DFT results

According to PET-MAD-S 1.6 (machine-learned potential), CdHg2Se4Sn [Pmmm] has a bulk modulus of 61 GPa.

At the DFT-PBEsol level, CoFeO6Sb2 [R3] shows a density of 6.607 g/cm³, a mean distance to the nearest neighbour of 1.960 Å, a lattice constant a of 5.423 Å, a lattice constant c of 13.45 Å and a mean distance from the Co site to its 6 nearest neighbours of 1.916 Å.

At the DFT-PBEsol level, CoNaO2 [P-3m1] shows a density of 5.007 g/cm³, a mean distance to the nearest neighbour of 2.032 Å, a lattice constant a of 2.861 Å, a lattice constant c of 5.330 Å and a shortest distance from Co to another atom of 1.924 Å.

At the DFT (LDA) level, LaNi2Ge2 [I4/mmm] (+1% uniaxial strain along [001]) (remark: without LO-TO splitting) shows a highest zone-center phonon of 249 cm-1.

According to DFT-PBE, α-Hf (uniaxial strain ε = +1% along [11-20]) has a volume of 22.5 Å³/atom. Experimentally, unstrained Hf (P63/mmc) has a volume of 22.38 Å³/atom (diffraction).

According to DFT-HSE06, S2Se4Sn3 [P-3m1] (P-3m1 site ordering, fraction of unlike pairs = 33%) has a calculated band gap of 1.21 eV.

According to DFT-r2SCAN, PtSi2Ti [Pmn2_1] ((001) in-plane biaxial strain of +1.5%) has a density of states within about 0.2 eV of the Fermi level of 0.413 states/eV per atom.

At the DFT (LDA) level, Ge2Sc2Te5 [P-3m1] shows a formation energy of -0.71 eV/atom.

At the SevenNet-l3i5 (machine-learned potential) level, LiPS4Zn [I-4] ((001) in-plane biaxial strain of -4.5%) shows an energy relative to the unstrained cell of 8.069 meV/atom and a mean in-plane stress, positive in tension of -1.287 GPa.

At the DFT-PBEsol level, Al6NbTa [C2/m] shows a volume of 15.6 Å³/atom.

At the DFT (LDA) level, body-centered cubic Al shows a volume of 16.3 Å³/atom. As measured, Al (Fm-3m) has a volume of 16.41 Å³/atom (diffraction).

At the DFT-PBE level, wurtzite InP [P6_3mc] shows a volume of 26.7 Å³/atom. When InP (F-43m) is measured, the volume is 25.03 Å³/atom (diffraction).

According to DFT-PBEsol, InAlAsSb [R3m] (on the lattice of GaAlAsSb) has a density of states at the Fermi level of 0.027 states/eV per atom.

According to DFT-PBEsol, Li3O4V [Pmn2_1] ((001) in-plane biaxial strain of +0.75%) has a lattice constant a of 6.341 Å, a lattice constant b of 5.464 Å, a lattice constant c of 4.886 Å, a density of 2.663 g/cm³, a mean distance to the nearest neighbour of 1.807 Å and a shortest distance from V to its first shell of neighbours of 1.713 Å. Experiment gives Li3O4V (Pmn21) a = 6.326, b = 5.446, c = 4.947 Å (diffraction, on the paper's own axes).

At the PET-OMAD-S (machine-learned potential) level, α-cristobalite O2Si shows an energy relative to the P3121 structure of 0.02 meV/atom.

At the DFT-PBEsol level, Rb2InCuCl6 [Fm-3m] (+1.2% biaxial strain in the (001) plane) shows a volume of 25.2 Å³/atom.